We ran r²SCAN on Sn$_3$MgSe$_2$Te$_2$ [R3m, #160] (remark: doubtful: the gap is so narrow that the bands may be inverted) and found that its hole effective mass (harmonic mean over directions) is 0.238 m₀. We ran EAM (force field) on Ni2AuAg3 [P4/mmm] and found that its Voigt–Reuss–Hill shear modulus is 38.74 GPa, its modulus of elasticity (Hill average) is 106.0 GPa, its second-order elastic constant C$_{11}$ is 201.3 GPa, its second-order elastic constant C$_{12}$ is 88.95 GPa, its second-order elastic constant C$_{13}$ is 120.5 GPa and its second-order elastic constant C$_{33}$ is 151.6 GPa. When MgAgSe$_2$O$_6$ [C2/m, #12] is calculated with HSE12, the calculated bandgap is 0.0 eV. We ran HSE on ZrRh$_2$Ga [I4/mmm, #139] and found that its compression modulus is 201 GPa. We ran vdW-DF2 on As$_2$Se$_3$ (diarsenic triselenide) [P$\bar{3}$m1, #164] and found that its volume per atom is 27 Å3/atom. Measurements on As2Se3 (P21/c) find a volume of 25.62 Å³/atom (diffraction). When AgIn2AsSe2 [I-4m2] is calculated with optB88-vdW, the second-order elastic constant C$_{44}$ is 15.06 GPa, the Voigt-Reuss-Hill Poisson ratio ν$_{VRH}$ is 0.366, the longitudinal sound speed in the polycrystalline material is 3.450 km/s, the aggregate shear-wave velocity V$_S$ is 1.585 km/s and the elastic Debye temperature θ$_D$ is 171.8 K. When Y$_4$MgAg [P4/mmm, #123] is calculated with r2SCAN-L, the mean density of states in a window of roughly ±0.2 eV centred on E$_F$ is 1.647 states/eV per atom. We ran vdW-DF-C09 on In2S [Cmcm] (-4.5% biaxial strain in the (001) plane) and found that its calculated bandgap is 0.0 eV. We ran GGA-PBEsol on La$_2$In$_2$SiGe$_3$ [P3m1, #156] and found that its volume per atom is 24 Å3/atom. We ran GGA-PBEsol on BaAsF [Cmcm, #63] ((001) biaxial strain, ε = +2%) and found that its volume per atom is 24 Å3/atom. We ran GGA-PBEsol on Y$_2$CrN [R$\bar{3}$m, #166] ((0001) biaxial strain, ε = -1.5%) and found that its calculated bandgap is 0.0 eV. We ran optB88-vdW on TiPdIn [P6$_3$/mmc, #194] and found that its mean density of states in a window of roughly ±0.2 eV centred on E$_F$ is 0.795 states/eV per atom. We ran r²SCAN on Ti$_3$VCN$_3$ [P4mm, #99] and found that its theoretical density is 5.483 g/cm³, its mean distance to the closest neighbouring atom is 2.071 Å, its lattice parameter a is 2.987 Å, its lattice parameter c is 8.440 Å and its average V-site bond length (6 nearest neighbors) is 2.106 Å. We ran MS2 on AlBAs$_2$ [P$\bar{4}$m2, #115] (+1.6% axial strain in the [001] direction) and found that its E$_{strain}$ is 2.390 meV atom⁻¹ and its uniaxial stress (+ tensile, − compressive) is 2.691 GPa. We ran PET-OMAD-S+D3(BJ) (machine-learned potential) on Al$_2$InGa$_2$As$_5$ [Cm, #8] ((010) biaxial strain, ε = -2.4%) (remark: without LO-TO splitting) and found that its highest phonon wavenumber at q = 0 (without LO–TO splitting) is 380 cm⁻¹. We ran r²SCAN on Sn$_2$PbSi$_5$ [Cm, #8] and found that its maximum zone-centre vibrational frequency of the computational cell is 482.5 cm⁻¹ and its mixing enthalpy with respect to Cm Sn$_3$Si$_5$ and Cm Pb$_3$Si$_5$ is 4.248 meV atom⁻¹. We ran GGA-PBEsol on Zr$_2$Ir [I4/mcm, #140] and found that its minimum optical phonon frequency ω$_{min}$ at the Γ point (imaginary modes negative) is 73.32 cm⁻¹. We ran HSE06@PBE on Cs$_2$NaYBr$_6$ [Fm$\bar{3}$m, #225] (lattice fixed to that of Cs$_2$NaYCl$_6$) and found that its calculated smallest direct gap is 5.496 eV. We ran MACE-MPA-0 (machine-learned potential) on W5Ag [Cmmm] (+2% biaxial strain in the (001) plane, other dimensions held) and found that its E$_{strain}$ is 21.57 meV atom⁻¹ and its mean in-plane stress σ$_∥$ (positive = tensile) is 9.981 GPa. When HfPdGe [F-43m] is calculated with rSCAN, the calculated smallest direct gap is 1.764 eV. We ran MACE-MPA-0 (machine-learned potential) on HfTi2VN4 [P3m1] and found that its volume per atom is 10 Å3/atom. We ran PET-OMat-S (machine-learned potential) on Hg4STe3 [Cm] and found that its minimum optical phonon frequency ω$_{min}$ at the Γ point (imaginary modes negative) is 18.21 cm⁻¹. When Rb$_2$PdF$_2$IBr [Pm, #6] is calculated with r2SCAN+D3(BJ), the heat of formation is -1.9 eV atom⁻¹. We ran r²SCAN on WC-type vanadium(III) nitride and found that its volume per atom is 9 Å3/atom. In experiments on VN (Fm-3m), the volume is 8.82 Å³/atom (293 K, diffraction). We ran optPBE-vdW on In$_4$P$_3$As [Amm2, #38] and found that its volume per atom is 28 Å3/atom. When Ba2SrIn3Sn3H3 [R3] is calculated with GGA-PBEsol (remark: doubtful), the electron band mass is 0.25 m₀. When NaAgCdGeSe$_4$ [I$\bar{4}$, #82] is calculated with r2SCAN+D3(BJ)-ATM (remark: doubtful), the hole effective mass (harmonic mean over directions) is 0.379 m₀. When SiGe$_3$S$_4$Se$_4$ [P1, #1] is calculated with PBEsol+D3(BJ) (remark: doubtful: it includes the strain energy of another functional's geometry), the mixing enthalpy with respect to Cc GeSSe and Cc SiSSe is -1.822 meV atom⁻¹. We ran SevenNet-0+D3(BJ) (machine-learned potential) on Sr$_2$ScNbO$_6$ [R$\bar{3}$, #148] and found that its minimum optical phonon frequency ω$_{min}$ at the Γ point (imaginary modes negative) is -33.97 cm⁻¹. When Heusler TaRu$_2$Al is calculated with GGA-PBEsol, the mean density of states in a window of roughly ±0.2 eV centred on E$_F$ is 0.036 states/eV per atom. We ran r²SCAN on LaInF$_6$ [Fm$\bar{3}$m, #225] (+2% (001) biaxial strain, out-of-plane dimension fixed) and found that its mean distance to the closest neighbouring atom is 2.126 Å, its shortest center-to-vertex distance in the F coordination polyhedron is 2.077 Å and its maximum first-shell F–neighbour separation r$_{max}$ is 2.384 Å. When ScCd$_3$AlO$_6$ [R3m, #160] (under 12 GPa pressure) is calculated with r2SCAN+rVV10, the calculated bandgap is 1.0 eV.